Simulation summary

In₃Ni₂Ag₄Au₃ (P3m1); HSE06; volume: 18 Å³/atom
InZnAgPd (F4̄3m); optB88-vdW; volume: 17 Å³/atom
aluminum orthotantalate (AlTaO₄) (Cmc2₁); SevenNet-l3i5 (machine-learned potential); volume: 12 Å³/atom [observed: AlTaO4 (C2/m): volume 11.73 Å³/atom (diffraction)]
LuCaSi₂ (Amm2); HSE06; volume: 22 Å³/atom
InTeO₃H (P1̄); PBEsol; volume: 14 Å³/atom
lithium niobate-type magnesium titanium trioxide, +1.5% strain applied along the [11̄00] axis; r2SCAN; volume: 10 Å³/atom [observed: unstrained MgTiO3 (R-3): volume 10.25 Å³/atom (diffraction)]
Y3CoZn2 (P4/mmm); MACE-MPA-0 (machine-learned potential); volume: 22 Å³/atom
SnZn₂PbSe₄ (Pmmm); PET-OMat-S (machine-learned potential); volume: 25 Å³/atom